Calculated properties

| compound | symmetry | case | theory | remark | result | observed |
|---|---|---|---|---|---|---|
| CaMoO4 (001) | No. 88 | 8.3 Å thick film | PET-OMAD-S (machine-learned potential) | - | specific surface energy 0.46 J m-2 | - |
| Gd4LuSc3O12 | P-1 | - | SevenNet-l3i5 (machine-learned potential) | - | transverse sound velocity v_t of the polycrystalline aggregate 3.162 km/s; Debye temperature Θ_D from the average sound velocity 446.2 K | - |
| SnSi4C5 | No. 160 | P-for-Si substitution (P_Si) (site 2 of 4), 1 out of 12 | DFT-PBE | doubtful: the moment doesn't fit the electron count, so bands are partly filled on this k-mesh | net spin magnetisation per cell 0.628 μ_B; maximum site-projected spin moment 0.023 μ_B | - |
| Zr2N (100) | No. 136 | 10.7 Å thick film | DFT-PBEsol | - | specific surface energy 2.62 J m-2 | - |
| Al2InGa3Sb6 (010) | No. 8 | 19.7 Å thick film | LAK | - | VBM depth below vacuum 4.76 eV | - |
| K4PtNiH4 | P4/mmm | - | DFT-PBEsol | - | formation energy from the elements -0.13 eV/atom | - |
| layered hexagonal AlN | P63/mmc | neutral N vacancy, 48-atom cell | DFT-PBE | - | average displacement of first-nearest-neighbor atoms away from the defect site -0.007 Å; largest displacement of a host atom 0.123 Å | - |
| InBNP (11-20) | No. 160 | 6.8 Å thick film | DFT-PBEsol | doubtful: it includes the strain energy of another functional's geometry | specific surface energy 1.11 J m-2 | - |
| Ge3Si3N8 | No. 174 | C-for-N substitution (C_N) (next to 3 Si), 1 out of 16 | mBJ | doubtful | net spin magnetisation per cell 1 μ_B | - |
| TaWSi4 | No. 65 | neutral Ta antisite on the W site (Ta_W), 36 atoms/cell | DFT-r2SCAN | - | average displacement of first-nearest-neighbor atoms away from the defect site 0.020 Å; largest displacement of a host atom 0.024 Å | - |
| 6H-CdI2 | No. 164 | sheet, 1-layer slab | r2SCAN+rVV10 | - | conduction band minimum below the vacuum level 3.75 eV | - |
| GeSe | - | sheet | DFT-PBEsol | - | unit-cell parameter a 3.945 Å; lattice constant b 4.045 Å; vertical distance between the top and bottom atoms 2.649 Å | - |
| SbAs | R3m | (11-20) surface, 4.0 Å film | DFT-PBE | doubtful: it includes the strain energy of another functional's geometry | specific surface energy 0.21 J m-2 | - |
| GeSiO4 | P-421m | neutral Si vacancy, 24-atom cell, from the pure elements | DFT-PBEsol | - | formation energy 14.42 eV | - |
| Ta3NbS8 | No. 8 | neutral vacancy on the Ta sublattice (V_Ta) (site 1 of 2), 24 atoms/cell | PBE+D3(BJ) | - | average displacement of first-nearest-neighbor atoms away from the defect site 0.027 Å; largest displacement of a host atom 0.095 Å | - |
| WS2 | P63/mmc | sheet, 4 layers | PBE+D3(BJ) | - | average electron effective mass 0.55 m₀ | - |
| Tl2Ti2AsPSe10 | No. 8 | sheet, 2 ML | DFT (LDA) | - | cleaving energy 0.26 J m-2 | - |
| Hf4ZrSe10 | No. 12 | sheet, 2 ML | DFT-r2SCAN | - | VBM depth below vacuum 5.89 eV | - |
| LiZnPTe3Se | P1 | - | rev-vdW-DF2 | doubtful: the cells may differ in a second way, such as a distortion that only some of them made, so their differences needn't come from the stated change | hole conductivity effective mass (directional harmonic mean) 0.314 m₀ | - |
| Y6Cd2AlGaS14 | No. 143 | - | DFT (LDA) | doubtful: it includes the strain energy of another functional's geometry | formation energy from the elements -1.72 eV/atom | - |
| W2MoSi6 (100) | No. 12 | 11.7 Å thick film | DFT-PBEsol | - | density of states within about 0.2 eV of the Fermi energy 0.438 states/eV per atom | - |
| Si | - | - | DFT-PBE | - | aggregate compressional wave velocity V_P 8.698 km/s; transverse sound velocity v_t of the polycrystalline aggregate 5.243 km/s; Debye temperature Θ_D from the average sound velocity 631.3 K | longitudinal speed of sound 9.04 km/s, transverse speed of sound 5.3 km/s (cubic), Debye temperature 645 K (compiled low-temperature limit) |
| Na2CdCl4 (010) | No. 55 | 11.8 Å thick film | HSE06@PBE | - | computed direct band gap 5.345 eV | - |
| WGeSi | - | (100) film, about 8 Å thick, with Pt for the outermost Ge | DFT (LDA) | - | computed bandgap 0.00 eV | - |